DFT results

* orthorhombic Ba₂ScTaO₆ (Pmm2, No. 25), biaxial ε∥ = -1%, (010) plane: DFT-PBEsol volume 13.6 Å³/atom
* perovskite MgCNi₃, +1.6% strain applied along the [001] axis: MACE-MPA-0 (machine-learned potential) volume 11.2 Å³/atom
* ScYO3 (P3m1): MS2 volume 12.3 Å³/atom
* monoclinic AlCu (P2₁/m, No. 11), biaxial ε∥ = -2%, (010) plane: PET-MAD-S 1.6 (machine-learned potential) volume 13.2 Å³/atom; vs measured: unstrained AlCu (C2/m): volume = 14.03 Å³/atom (diffraction)
* tetragonal SiGe₅ (I4̄m2, No. 119): DFT (LDA) volume 21.4 Å³/atom
* hexagonal metallic rhodium (P6₃/mmc, No. 194): AM05 volume 13.5 Å³/atom; vs measured: Rh (Fm-3m): volume = 13.75 Å³/atom (diffraction)
* marcasite-type ruthenium diantimonide, biaxial ε∥ = +1.5%, (100) plane: DFT-PBEsol volume 21.4 Å³/atom; vs measured: unstrained RuSb2 (Pnnm): volume = 21.05 Å³/atom (diffraction)
* rhombohedral MgAl₂As₂ (R3̄m, No. 166): PBE+D3(BJ) volume 21.3 Å³/atom
* rhombohedral LuAu₃Al₇ (R3̄c, No. 167), -1% strain applied along the [112̄0] axis: DFT-r2SCAN volume 17.5 Å³/atom; vs measured: unstrained LuAu3Al7 (R-3c): volume = 17.52 Å³/atom (diffraction)
* tetragonal CdZnTe₂ (P4̄m2, No. 115): DFT-PBE volume 32.5 Å³/atom
* tetragonal Ag₆InSn (P4/mmm, No. 123), biaxial ε∥ = +3%, (001) plane: DFT (LDA) volume 17.5 Å³/atom
* rhombohedral ZnAl (R3̄m, No. 166), biaxial ε∥ = +2%, (0001) plane: DFT-PBE volume 16.2 Å³/atom